Calculated properties

In3As2P (I-4m2) / evGW0 from r2SCAN / smallest direct gap from eigenvalue self-consistent GW0 0.73 eV; vs measured: In3As2P (alloy, F-43m): band gap 0.7 eV (0 K, transmission edge and photoluminescence)
GeSiC2 (P-4m2) / r2SCAN / mean atomic volume 11.1 Å³/atom
Mg2 S1 Se1 (P4/mmm) / evGW0 from r2SCAN / smallest direct gap from eigenvalue self-consistent GW0 4.26 eV
Cl4 H2 S1 Zn4 (I4₁/amd) / HSE06 / computed minimum direct band gap 4.83 eV / mass density 2.79 g/cm^3 / energy relative to competing phases 45 meV atom⁻¹
Ba2BiO4 (I4/mmm) / r2SCAN / mass density 7.07 g/cm^3 / energy relative to competing phases 8 meV atom⁻¹ / cohesive energy 4.74 eV/atom / N(EF) 0.11 per eV per atom
Ba7 Fe2 Na1 Nb3 O24 Ti3 (R3m) / r2SCAN+U / largest atomic magnetic moment 4.03 Bohr magnetons / μ_0M_s 0.00 T / energy of the lowest non-ferromagnetic order relative to the ferromagnetic state -17 meV per magnetic atom
N7 Ti6 Zr1 (R-3) / r2SCAN / mean atomic volume 9.9 Å³/atom
Pb1 Sc2 Se4 (P2/m) / HSE06 / computed band gap including spin-orbit coupling 1.55 eV / energy relative to competing phases 22 meV atom⁻¹